H6SiC3ONF5 (Pnma): calculated and measured properties

### Volume
| source | value | notes |
|---|---|---|
| r²SCAN | 11.63 Å³/atom | calculated |
| measured | 11.68 Å³/atom | 150 K, diffraction |